First-principles data

Formula	Symmetry	System	Method	Remark	Result	measured
paraelectric SbSI	-	-	PET-OMat-S+D3(BJ) (machine-learned potential)	-	E_form -0.5 eV atom⁻¹	SbSI (phase not stated): formation enthalpy = -25.4 kcal/mol (vapour pressure measurement)
Ru2Co3Ni3	P-4m2	-	r²SCAN+rVV10	-	DOS within ~0.4 eV of E_F 0.793 states/eV per atom; spin polarisation near the Fermi level -29.64 %; maximum spin magnetic moment on a single atom 1.991 Bohr magnetons	-
Cu4CoNiSn2	C2/m	2 + 2 superlattice	SevenNet-0 (machine-learned potential)	-	bulk modulus 131 GPa	-
ordered WHf0.5Ti0.5O4	Pmma	2/2 superlattice	PBEsol	-	calculated bandgap 0.0 eV	-
ordered SnS0.25Se0.25Te0.5	Pm	-	r²SCAN+rVV10	-	V/N 29 A^3/atom	-
Mg6SSe5	Cm	-	r2SCAN	-	E_form -1.5 eV atom⁻¹	-
TiSi2C3	P63mc	-	r2SCAN	-	unit cell dimension a 3.146 Å; c-axis length 15.73 Å; density 3.449 g/cm3; average nearest-neighbour interatomic distance 1.912 Å; average distance from Ti to its 4 nearest neighbors 2.011 Å	-
Ba2AgAuBi2	P-3m1	2/2 superlattice	RPBE	-	V/N 35 A^3/atom	-
ordered TiTa0.5Nb0.5CuRu	Pmmm	1/1 superlattice	rSCAN	-	DOS within ~0.4 eV of E_F 0.682 states/eV per atom	-
Li2SrNb2O7	I4/mmm	-	MACE-MPA-0+D3(BJ) (machine-learned potential)	-	V/N 12 A^3/atom	volume = 11.76 Å³/atom (diffraction)
Mg2ZnCuO4	P-6m2	2/2 superlattice	SevenNet-0 (machine-learned potential)	-	V/N 11 A^3/atom	-
Mg2Co2N	P4/mmm	-	PBE	not the ground state	V/N 13 A^3/atom	-
cubic SrTiO3	-	-	r2SCAN	-	density 5.084 g/cm3; average nearest-neighbour interatomic distance 2.119 Å; unit cell dimension a 3.913 Å; average distance from Sr to its 12 nearest neighbors 2.767 Å	density = 5.12 g/cm³ (perovskite, from unit-cell volume), a = 3.91 Å (cubic perovskite)
SrCd2As2	P-3m1	-	MACE-MPA-0 (machine-learned potential)	-	V/N 26 A^3/atom	-
Bi2Te3	-	sheet, two layers, parallel, Te over a deeper Te	HSE06	-	ionization potential 5.2 eV	-
Ge4SSeTe2	Pm	-	LDA	-	direction-averaged hole mass m_h (harmonic mean) 0.229 m_e	-
MoS2	-	sheet, two layers, turned 180°, S over a hollow	HSE06	-	ionization potential 5.9 eV	-
Co2AgCuSn4	P2/m	-	PET-OMat-S (machine-learned potential)	-	Hill-averaged shear modulus G_H 33.09 GPa; polycrystalline Young's modulus (Hill) 87.87 GPa; ω_max(Γ) of the simulation cell 239.1 cm⁻¹	-
SnO2	-	atomically thin sheet, bilayer, parallel stacking, O over O	PBE+D3(BJ)	-	ionization potential 8.2 eV	-
SnSb2Te4	-	atomically thin sheet	HSE06@PBE	-	calculated bandgap 0.8 eV	-
WS2	-	atomically thin sheet	SevenNet-l3i5+D3(BJ) (machine-learned potential)	-	E_form -0.9 eV atom⁻¹	-
Zn2PI	P3m1	-	LDA	-	V/N 24 A^3/atom	-
cubic perovskite CsHgF3	-	-	GW (G0W0 from PBE)	-	calculated bandgap 2.3 eV	-
defect chalcopyrite CdAl2S4	I-4	-	PBE	doubtful	direction-averaged hole mass m_h (harmonic mean) 1.984 m_e	-